Computed values

With DFT-LDA, we obtain for Al3Ni2Ru (space group P4/mmm) a mean density of states in a window of roughly ±0.2 eV centred on EF of 0.373 states/eV per atom.
With HSE06 hybrid DFT, we obtain for ordered Hg0.125Zn0.875S0.875Se0.125 (space group P3m1) a reflectivity at 589 nm of 18.42 %, an index of refraction n for 589 nm light of 2.502, an extinction coefficient at 589 nm of 0.053, an index of refraction n for 193 nm light of 2.935 and an extinction coefficient at 193 nm of 1.265.
With MS-PBEl, we obtain for CdPtPd2 (space group P4/mmm) a mean atomic volume of 15.8 Å3/atom.
With r2SCAN meta-GGA, we obtain for Al5PtTi4 (space group P4/mmm) a computed band gap of 0.00 eV.
With MACE-MPA-0 (machine-learned potential), we obtain for IrFePt6 (space group P-3m1) a min. optical phonon freq. at Γ (imag. as negative) of 40.65 1/cm.
Calculations on Ba2Si3O8 (space group P21) (-0.75% biaxial strain in the (001) plane) with r2SCAN+D3(BJ)-ATM yield a mean atomic volume of 15.4 Å3/atom. In the lab, unstrained Ba2Si3O8 (P21) shows a volume of 15.67 Å³/atom (diffraction).
With vdW-DF-cx, we obtain for Pt4Pd (space group C2/m) (at 12 GPa) a mean density of states in a window of roughly ±0.2 eV centred on EF of 1.738 states/eV per atom.
Calculations on Cu4Au5Pd (space group Cmmm) with EAM (force field) yield a mean atomic volume of 14.7 Å3/atom.
With HISS, we obtain for VMg2O3 (space group C2/m) a mean atomic volume of 9.5 Å3/atom.
With r2SCAN+D3(BJ), we obtain for sudovikovite (PtSe2) a mean density of states in a window of roughly ±0.2 eV centred on EF of 0.154 states/eV per atom and an average band velocity magnitude at EF of 3.427 10⁵ m/s.
With DFT (PBEsol), we obtain for TlAuPd2 (space group Pm-3m) a mean atomic volume of 16.8 Å3/atom.
Calculations on Y4Ba3O9 (space group R3) (+2% biaxial strain in the (10-10) plane) with HSE06 hybrid DFT yield a computed band gap of 4.85 eV. When unstrained Y4Ba3O9 (R3) is measured, the band gap is 5.59 eV (powder, diffuse reflectance).
With r2SCAN meta-GGA, we obtain for Sn4Mg2CN (space group P-3m1) a mean density of states in a window of roughly ±0.2 eV centred on EF of 0.407 states/eV per atom.
Calculations on ordered W0.75Mo0.25S2 (space group P-6m2) with HSE03 yield a computed smallest valence-to-conduction band gap at the same k-point of 1.751 eV. Experimentally, W0.75Mo0.25S2 (alloy, P63/mmc) has an optical gap of 1.9 eV (1 layer, reflectance contrast at room temperature).
With r2SCAN-L, we obtain for Ni3Rh5 (space group I-4m2) a mean density of states in a window of roughly ±0.2 eV centred on EF of 1.265 states/eV per atom, a near-EF spin polarization of -15.03 % and a largest atomic spin magnetic moment of 0.790 Bohr magnetons.
Calculations on PdPtSi (space group Amm2) (+1.5% uniaxial strain along [100]) with r2SCAN meta-GGA yield a mean atomic volume of 14.4 Å3/atom.
Calculations on 1T-HfSe2 (+3.38% shear strain between [11-20] and [1-100]) with GW (G0W0@HSE06) yield a computed band gap of 1.29 eV. Experimentally, unstrained HfSe2 (P-3m1) has a band gap of 1.1 eV.
With r2SCAN meta-GGA, we obtain for Be3Pb3S2Se4 (space group Cm) a density of 5.659 g cm⁻³, an average distance from each atom to its closest neighbor of 2.335 Å, a unit cell dimension a of 15.22 Å, a b-axis lattice constant of 3.840 Å, a c-axis length of 10.33 Å and an interaxial angle β in the conventional cell of 91.05 degrees.
Calculations on Cu5Fe3 (space group P2/m) with DFT (PBEsol) (remark: doubtful) yield a net spin moment of 0.00 μB per atom.
With DFT (PBEsol), we obtain for AgCuP2N4 (space group I-4) a bulk modulus B of 207 GPa.
Calculations on TaCo2 (space group Fd-3m) (+1.5% biaxial strain in the (001) plane) with DFT (PBEsol) yield a mean atomic volume of 12.4 Å3/atom. Measurements on unstrained TaCo2 (Fd-3m) find a volume of 12.59 Å³/atom (diffraction).
With r2SCAN meta-GGA, we obtain for AgAu4SbSn2 (space group Pmm2) an E_f of 0.04 eV/atom.
With MACE-MPA-0 (machine-learned potential), we obtain for In4AuAg (space group Ama2) a mean atomic volume of 24.1 Å3/atom.
Calculations on C5H4P2O3Se2 (space group P-1) with HSE06+D3 yield a density of 2.219 g cm⁻³, an average distance from each atom to its closest neighbor of 1.389 Å, a unit cell dimension a of 6.454 Å, a b-axis lattice constant of 8.060 Å, a c-axis length of 10.15 Å and a P-site bond length averaged over the 2 nearest neighbours of 1.411 Å.
Calculations on Ba2AgNiSb2 (space group P-6m2) with rev-vdW-DF2 (remark: doubtful: it includes the strain energy of another functional's geometry) yield an E_f of -0.69 eV/atom.
With r2SCAN meta-GGA, we obtain for Li2RaSiSe4 (space group I-42m) a mean atomic volume of 26.2 Å3/atom.
With HSE06@PBE, we obtain for a free-standing 2D crystal of SnGeS3 a computed band gap of 2.86 eV.
Calculations on 1T-NbS2 with GFN1-xTB (tight binding) yield a mean atomic volume of 15.3 Å3/atom.
With r2SCAN meta-GGA, we obtain for Cd10Au3AgMg2 (space group Cm) a mean density of states in a window of roughly ±0.4 eV centred on EF of 0.272 states/eV per atom.
Calculations on HfTa4Mo (space group Amm2) with DFT-LDA yield a mean density of states in a window of roughly ±0.2 eV centred on EF of 1.334 states/eV per atom.
Calculations on Ni6Pt2LaCaB2 (space group P6/mmm) (-2% biaxial strain in the (0001) plane) with r2SCAN meta-GGA yield a strain perpendicular to the (0001) plane of 1.366 %.
Calculations on Mo7Mn (space group P4/mmm) with v2-sregTM yield a mean density of states in a window of roughly ±0.2 eV centred on EF of 0.775 states/eV per atom and a near-EF spin polarization of 29.75 %.